DFT results

compound; symmetry; case; method; remark; result; measured
ZnFeTiP3O12; No. 161; -; r2SCAN+U; -; magnetization M 0.00 μB per atom; -
Ga9Cd16Ag7S32; No. 8; spin polarization neglected; r2SCANh; -; formation energy -0.74 eV/atom; -
AlB2-type tantalum diboride; -; -; DFT-r2SCAN; -; "D_calc 12.30 g/cc; E_compound − E_competing phases 65 meV atom⁻¹; cohesive energy per atom 7.46 eV/atom; DOS at E_F 0.31 per eV per atom"; density = 12.6 g/cm³ (AlB2 type, X-ray density), cohesive energy = 502.9 kcal/mol (derived from formation enthalpy at 298 K)
CaMg2Bi2; P-3m1; -; DFT-r2SCAN; -; bulk modulus B_0 39 GPa; bulk modulus = 36 GPa (resonant ultrasound spectroscopy)
MgS; F-43m; -; DD-RSH-CAM; -; calculated energy by which the lowest direct gap exceeds the band gap with the DD-RSH-CAM functional 0.00 eV; -
MgLuKSe3; No. 63; -; HSEsol; -; cell volume per atom 27.4 Å^3/atom; -
CoMoB; No. 62; -; DFT-PBEsol; -; "D_calc 9.21 g/cc; E_compound − E_competing phases -41 meV atom⁻¹; DOS at E_F 0.30 per eV per atom"; -
LuZr2N3; Immm; -; DFT-r2SCAN; -; cell volume per atom 12.4 Å^3/atom; -
RhBaNaH6; No. 216; -; DFT-HSE06; -; calculated direct gap E_g^dir 4.37 eV; -
BaTlNaO3; No. 15; (131) surface; DFT-r2SCAN; -; surface energy 0.60 J/m^2; -
GaSc2Te; No. 63; V_Ga⁰, Ga-rich limit; DFT-r2SCAN; -; E_f 2.75 eV; -
Mo2O11P2; No. 62; -; DFT-r2SCAN; -; cell volume per atom 14.2 Å^3/atom; volume = 13.79 Å³/atom (diffraction)
Hf3Ir2In3; P-62m; -; DFT-r2SCAN; -; "D_calc 13.32 g/cc; E_compound − E_competing phases -54 meV atom⁻¹; cohesive energy per atom 5.76 eV/atom; DOS at E_F 0.30 per eV per atom"; -
barite (barium sulfate); -; -; PBEsol ΔSCF, scaled to measurement; -; estimated energy of the first Ce³⁺ 4f–5d absorption band 4.63 eV; -
CuBe2GaTe4; I-42m; neutral Cu vacancy, Cu-rich; DFT-r2SCAN; -; E_f 0.44 eV; -
Al9Ni2Na; No. 191; -; DFT-r2SCAN; -; cell volume per atom 17.2 Å^3/atom; -
V4Ti2O9; No. 165; -; r2SCAN+U+rVV10; -; bulk modulus B_0 215 GPa; -
LaGaSe2; Pm; -; r2SCAN+rVV10; -; formation energy -1.61 eV/atom; -
MgSbO3; No. 146; -; DFT-r2SCAN; -; cell volume per atom 11.7 Å^3/atom; -
Ba2Sb2S5; No. 29; -; DFT-HSE06; -; "calculated direct gap E_g^dir 1.81 eV; bandgap calculated with spin–orbit coupling (SOC) 1.78 eV"; -
Bi7Cs3Se12; No. 8; -; DFT-HSE06; -; calculated energy gap 1.14 eV; -
RuGaO4; No. 14; -; DFT-r2SCAN; the crystal is unstable; energy required to liberate one O2 molecule 0.02 eV per molecule; -
HoTeO3Cl; No. 62; -; G0W0 from r2SCAN; 4f levels left out; calculated electronic energy gap E_g in the G0W0 approximation 6.23 eV; -
TlNiS; P21/c; -; HSE06 with spin-orbit coupling; -; "E_g,dir − E_g (HSE06+SOC) 0.20 eV; E_g(HSE06) − E_g(HSE06+SOC) 0.05 eV"; -